Simulation summary

Q: What does BLYP give for the neutral C<sub>i</sub> defect in trigonal Pt<sub>3</sub>Au<sub>2</sub> (P-3m1) (supercell of 35 atoms)?
A: The DOS near E<sub>F</sub> (about ±0.4 eV) is 0.757 states/eV per atom.

Q: What does MS-B86bl give for V-phase Sc<sub>2</sub>AlSi<sub>2</sub>?
A: The DOS near E<sub>F</sub> (about ±0.4 eV) is 0.358 states/eV per atom.

Task: estimate the r²SCAN result for orthorhombic Au<sub>4</sub>InSb<sub>3</sub> (Cmmm).
Answer: DOS near E<sub>F</sub> (about ±0.4 eV) 0.406 states/eV per atom

Q: What does HSEsol give for the neutral Va<sub>Ni</sub> defect in tetragonal La<sub>2</sub>NiN<sub>2</sub> (I4/mmm) (supercell of 25 atoms)?
A: The DOS near E<sub>F</sub> (about ±0.4 eV) is 0.143 states/eV per atom.

Q: What does r²SCAN give for monoclinic NbNi<sub>2</sub>Al<sub>5</sub> (C2/m)?
A: The DOS near E<sub>F</sub> (about ±0.4 eV) is 0.298 states/eV per atom.

Task: estimate the v2-sregTM result for monoclinic Fe<sub>4</sub>SeS<sub>5</sub> (C2).
Answer: DOS near E<sub>F</sub> (about ±0.4 eV) 0.675 states/eV per atom

Q: What does HSE give for tetragonal Y<sub>8</sub>AuGe<sub>5</sub> (I-4)?
A: The DOS near E<sub>F</sub> (about ±0.4 eV) is 0.396 states/eV per atom.

Task: estimate the r²SCAN+D3(BJ)-ATM+SOC result for the neutral Va<sub>Si</sub> defect (site 3 of 3) in tetragonal NbSi<sub>7</sub>C<sub>8</sub> (P-4m2) (supercell of 64 atoms).
Answer: DOS near E<sub>F</sub> (about ±0.4 eV) 0.079 states/eV per atom

Task: estimate the MS2 result for the Cd<sub>Mg</sub> defect (next to 12 Mg) in cubic Mg<sub>7</sub>Sb (Fm-3m) (1-in-28 replacement).
Answer: DOS near E<sub>F</sub> (about ±0.4 eV) 0.368 states/eV per atom

Q: What does PBEsol+U give for Be substituting for In in AuIn2 (Fm-3m) (1 in 16) (remark: doubtful)?
A: The DOS near E<sub>F</sub> (about ±0.4 eV) is 0.303 states/eV per atom.

Task: estimate the HSEsol result for the neutral Va<sub>In</sub> defect (site 2 of 5) in triclinic In<sub>5</sub>Ga<sub>2</sub>Te<sub>5</sub>Se<sub>2</sub> (P1) (supercell of 42 atoms).
Answer: DOS near E<sub>F</sub> (about ±0.4 eV) 0.318 states/eV per atom

Task: estimate the r²SCAN+rVV10+SOC result for the neutral Va<sub>Si</sub> defect (site 1 of 3) in tetragonal Ca<sub>2</sub>TaPt<sub>3</sub>Si<sub>4</sub> (P-4m2) (supercell of 40 atoms).
Answer: DOS near E<sub>F</sub> (about ±0.4 eV) 0.395 states/eV per atom

Task: estimate the HSEsol result for trigonal Sr<sub>2</sub>In (P31m).
Answer: DOS near E<sub>F</sub> (about ±0.4 eV) 0.718 states/eV per atom

Q: What does r²SCAN+D3(BJ)-ATM give for the neutral O<sub>i</sub> defect in rhombohedral Ti<sub>2</sub>In<sub>2</sub>N (R-3m) (supercell of 35 atoms)?
A: The DOS near E<sub>F</sub> (about ±0.4 eV) is 0.486 states/eV per atom.

Task: estimate the r²SCAN+SOC result for hexagonal MgB<sub>2</sub>.
Answer: DOS near E<sub>F</sub> (about ±0.4 eV) 0.206 states/eV per atom

Task: estimate the HSE result for the W<sub>Au</sub> defect (next to 9 Au and 3 Sn) in rhombohedral Au<sub>5</sub>Sn (R32) (1-in-20 replacement).
Answer: DOS near E<sub>F</sub> (about ±0.4 eV) 0.301 states/eV per atom

Task: estimate the DFT-LDA result for Ti2ZrMoSe7Te (Pm).
Answer: DOS near E<sub>F</sub> (about ±0.4 eV) 0.519 states/eV per atom

Task: estimate the r²SCAN-L result for the Mo<sub>W</sub> defect (next to 8 W) in cubic V<sub>3</sub>W<sub>5</sub> (Im-3m) (1-in-20 replacement).
Answer: DOS near E<sub>F</sub> (about ±0.4 eV) 0.664 states/eV per atom

Q: What does SOGGA give for a neutral In vacancy in Nb3In (P4/mmm) (32-atom cell)?
A: The DOS near E<sub>F</sub> (about ±0.4 eV) is 0.714 states/eV per atom.

Task: estimate the r²SCAN result for tetragonal BaMn<sub>2</sub>Bi<sub>2</sub> (I4/mmm) (remark: not the ground state).
Answer: DOS near E<sub>F</sub> (about ±0.4 eV) 0.540 states/eV per atom, spin polarization P close to the Fermi level -44.88 % and maximum site-projected spin moment 4.516 Bohr magnetons
In the lab, BaMn2Bi2 (I4/mmm) shows an ordered moment of 3.83 μB (ThCr2Si2-type, single crystal, for Mn, 4 K, single-crystal neutron diffraction).

Task: estimate the HSE result for Te substituting for Br in Cs2MoBr6 (Fm-3m) (1 in 24).
Answer: DOS near E<sub>F</sub> (about ±0.4 eV) 0.013 states/eV per atom, total magnetic moment per cell 7 Bohr magnetons and maximum site-projected spin moment 1.654 Bohr magnetons

Task: estimate the rev-vdW-DF2 result for TiWMo₂Se₄Te₄ (Cm).
Answer: DOS near E<sub>F</sub> (about ±0.4 eV) 0.436 states/eV per atom and WMoSe<sub>2</sub>Te<sub>2</sub>–TiMoSe<sub>2</sub>Te<sub>2</sub> mixing energy (C2/m endmembers as reference) 0.742 meV per atom

Q: What does GGA-PBEsol give for a neutral Sb-on-In antisite (next to 4 Au, 3 In and 3 Sn) in Au4In4Sn3Sb (P1) (36-atom cell)?
A: The DOS near E<sub>F</sub> (about ±0.4 eV) is 0.393 states/eV per atom.

Task: estimate the GGA-PBEsol result for Sb substituting for Pt (site 2 of 2) in ZrTa2Pt2Se10 (P3m1) (1 in 6).
Answer: DOS near E<sub>F</sub> (about ±0.4 eV) 0.364 states/eV per atom

Task: estimate the r²SCAN result for rhombohedral Sr<sub>2</sub>Mo<sub>12</sub>PS<sub>15</sub> (R3).
Answer: DOS near E<sub>F</sub> (about ±0.4 eV) 0.476 states/eV per atom

Q: What does OFR2 give for hexagonal Hf<sub>4</sub>AuZnC<sub>2</sub> (P-6m2)?
A: The DOS near E<sub>F</sub> (about ±0.4 eV) is 0.588 states/eV per atom.

Q: What does PBEsol+D3(BJ) give for tetragonal BaGa (I4/mmm) (remark: doubtful: the cells may differ in a second way, such as a distortion that only some of them made, so their differences needn't come from the stated change)?
A: The DOS near E<sub>F</sub> (about ±0.4 eV) is 0.733 states/eV per atom.

Q: What does rVV10 give for Ga substituting for Si in NbSiSe (P4/nmm) (1 in 8)?
A: The DOS near E<sub>F</sub> (about ±0.4 eV) is 0.449 states/eV per atom.

Q: What does GGA-PBEsol give for the neutral Va<sub>Cu</sub> defect in tetragonal PdCuZnAl (P4mm) (supercell of 32 atoms)?
A: The DOS near E<sub>F</sub> (about ±0.4 eV) is 0.285 states/eV per atom.

Q: What does r²SCAN give for the Zn<sub>Cu</sub> defect in tetragonal SrAuCuSi<sub>2</sub> (I-4m2) (1-in-5 replacement)?
A: The DOS near E<sub>F</sub> (about ±0.4 eV) is 0.287 states/eV per atom.

Q: What does GGA-PBEsol give for the Hg<sub>Al</sub> defect in CsCl-type PdAl (1-in-16 replacement)?
A: The DOS near E<sub>F</sub> (about ±0.4 eV) is 0.327 states/eV per atom.

Task: estimate the r²SCAN result for a neutral Nb vacancy (site 2 of 3) in Nb7Pt (R-3m) (32-atom cell).
Answer: DOS near E<sub>F</sub> (about ±0.4 eV) 0.843 states/eV per atom